Calculated properties

Experiment gives InP (F-43m) a volume of 25.41 Å³/atom (diffraction). With LDA, we obtain for rock-salt InP a volume per atom of 20 A^3/atom.

With r2SCAN, we obtain for tetragonal CaCdO<sub>2</sub> [P4/mmm] (1/1 superlattice) a volume per atom of 13 A^3/atom.

Calculations on hexagonal La<sub>2</sub>NiCuAs<sub>2</sub> [P-6m2] with HSE06 yield a volume per atom of 21 A^3/atom.

With r2SCAN, we obtain for W4BC [Pca21] (2 + 2 superlattice) a volume per atom of 13 A^3/atom.

With Stillinger-Weber (force field), we obtain for Cd4S2SeTe [I-4] a volume per atom of 28 A^3/atom.

Calculations on Nb5Cr [Cmmm] with PBEsol yield a volume per atom of 16 A^3/atom.

Calculations on orthorhombic HfRuGe [Pnma] with PET-OMAD-S (machine-learned potential) yield a volume per atom of 16 A^3/atom.

With HSE06+D3(BJ), we obtain for trigonal NbSeSH [P3m1] (3/3 superlattice) a volume per atom of 15 A^3/atom.

With SevenNet-0 (machine-learned potential), we obtain for LuScCu2Si2 [P-6m2] (2 + 2 superlattice) a volume per atom of 17 A^3/atom.

With PBEsol, we obtain for tetragonal HfNb<sub>2</sub>N [P4/nmm] a volume per atom of 15 A^3/atom.

Calculations on trigonal Rh<sub>6</sub>FeIr [P-3m1] (2/2 superlattice) with r2SCAN (remark: doubtful) yield a volume per atom of 14 A^3/atom.

With r2SCAN, we obtain for orthorhombic MoWGe<sub>4</sub> [Cmmm] (1/1 superlattice) a volume per atom of 15 A^3/atom.

Calculations on Sc3BiSbTe [P2/c] (2 + 2 superlattice) with PBEsol yield a volume per atom of 25 A^3/atom.

Calculations on Ta2CoAgCu4 [P21/m] (2 + 2 superlattice) with PBEsol yield a volume per atom of 13 A^3/atom.

In the lab, MoGe2 (Pnma) shows a volume of 15.65 Å³/atom (diffraction). With r2SCAN+SOC, we obtain for β-MoGe2 [I4/mmm] a volume per atom of 15 A^3/atom.

Calculations on tetragonal MgRu<sub>2</sub>CoC [P4/mmm] with BLYP yield a volume per atom of 13 A^3/atom.

Experimentally, Li2AgSb (F-43m) has a volume of 17.83 Å³/atom (diffraction). With PBEsol, we obtain for cubic Li<sub>2</sub>AgSb [F-43m] a volume per atom of 18 A^3/atom.

Experiment gives GeS (Pnma) a volume of 20.54 Å³/atom (diffraction). Calculations on orthorhombic GeS [Pnma] with r2SCAN+rVV10 yield a volume per atom of 21 A^3/atom.

In experiments on PdSe2 (Pbca), the volume is 21.20 Å³/atom (diffraction). Calculations on pyrite-type PdSe<sub>2</sub> with r2SCAN yield a volume per atom of 20 A^3/atom.

With rigid-ion Morse (force field), we obtain for orthorhombic SnGeO<sub>4</sub> [Cmmm] a volume per atom of 11 A^3/atom.

Calculations on cubic Nb<sub>6</sub>AlSb [F4<sub>1</sub>32] (2/2 superlattice) with SevenNet-0 (machine-learned potential) yield a volume per atom of 18 A^3/atom.

Calculations on tetragonal Cd<sub>4</sub>CoCu<sub>3</sub> [P4/mmm] with LDA yield a volume per atom of 14 A^3/atom.

With r2SCAN, we obtain for AlB2 [P6/mmm] a volume per atom of 8 A^3/atom.

Calculations on Sc2CoNiZn2 [Pmma] (2 + 2 superlattice) with MACE-MPA-0 (machine-learned potential) yield a volume per atom of 15 A^3/atom.

Calculations on orthorhombic MoIrCo<sub>2</sub> [Amm2] with r2SCAN yield a volume per atom of 13 A^3/atom.

With r2SCAN, we obtain for KFeO3 [Pm-3m] (remark: doubtful) a volume per atom of 11 A^3/atom.

Calculations on PtSnO [Pca21] with MACE-MPA-0 (machine-learned potential) yield a volume per atom of 17 A^3/atom.

Calculations on tetragonal Ti<sub>4</sub>Fe<sub>3</sub>Ir [P4/mmm] with r2SCAN (remark: doubtful) yield a volume per atom of 14 A^3/atom.

Calculations on tetragonal RbKBa<sub>2</sub>P<sub>2</sub> [P-4m2] (2/2 superlattice) with HSE06 yield a volume per atom of 38 A^3/atom.

Calculations on rhombohedral Hf<sub>3</sub>Nb<sub>3</sub>Sn<sub>2</sub> [R-3] (2/2 superlattice) with PBEsol yield a volume per atom of 20 A^3/atom.

With PBEsol, we obtain for cubic PdAu [Fd-3m] (2/2 superlattice) a volume per atom of 16 A^3/atom.

With PBEsol, we obtain for tetragonal MgCu<sub>2</sub>SnSe<sub>4</sub> [P-42m] a volume per atom of 24 A^3/atom.